First-principles data

crystal & symmetry & case & theory & Néel point from a spin-model fit to magnetic orders [K] & measured \\
\hline
FeRbBrCl₂ & #72 & transition: Néel & r²SCAN fit to orders, Monte Carlo & 224 & - \\
rhombohedral ferric fluoride & #167 & transition: Néel & r²SCAN+U fit to orders, Monte Carlo & 379 & Néel temperature 365 K (weak ferromagnet) \\
VCrCl₄ & #15 & transition: Néel & r²SCAN+U+rVV10 fit to orders, Monte Carlo & 116 & - \\
LiCoF4 & I41md & transition: Néel & r²SCAN+U fit to orders, Monte Carlo & 72 & LiCoF4 (P21/c): Néel temperature 150 K (by neutron diffraction, on a powder) \\
RuTiF₈ & #14 & transition: Néel & r²SCAN+U fit to orders, Monte Carlo & 12 & - \\
VSrHO₂ & #123 & transition: Néel & r²SCAN fit to orders, Monte Carlo & 427 & Néel temperature 378 K \\
Cr₂ZnF₆ & #14 & transition: Néel & r²SCAN fit to orders, Monte Carlo & 20 & - \\
alpha-iron sesquioxide & - & - & r²SCAN+U fit to orders, Monte Carlo & 785 & Néel temperature 950 K (α, to weak ferromagnet) \\
tetrahedral lithium iron dioxide & - & transition: Néel & r²SCAN+U fit to orders, Monte Carlo & 642 & LiFeO2 (γ (Q_I), tetragonal, ordered, I41/amd): Néel temperature 315 K \\
VRuO₂F₆ & #4 & transition: Néel & r²SCAN+U fit to orders, Monte Carlo & 116 & - \\
cubic manganese hexafluorozirconate & - & - & r²SCAN+U fit to orders, Monte Carlo & 2 & - \\
rutile manganous fluoride & - & transition: Néel & r²SCAN+U fit to orders, Monte Carlo & 59 & Néel temperature 67.336 K (19F NMR) \\